DFT results

| Compound | Space group | System | Functional | Remark | Result | expt. |
|---|---|---|---|---|---|---|
| ScGe2SbTe5 | P3m1 | - | DFT (LDA) | doubtful: the gap is so narrow that the bands may be inverted | electron effective mass m* 0.43 m_e | - |
| SiC | R-3m | -1.6% uniaxial strain along [11-20] | GFN1-xTB (tight binding) | - | cell volume per atom 11.5 Å³/atom | unstrained SiC (R3m): volume = 10.33 Å³/atom (diffraction) |
| Eu3Co3Zn | Cmcm | - | PBE+U | - | lattice parameter along the a axis 4.446 Å; cell length b 10.75 Å; c-axis length 12.80 Å | - |
| MoSi2C3 | P3m1 | - | DFT-PBEsol | - | average DOS within approximately ±0.4 eV of the Fermi level 0.307 states/eV per atom | - |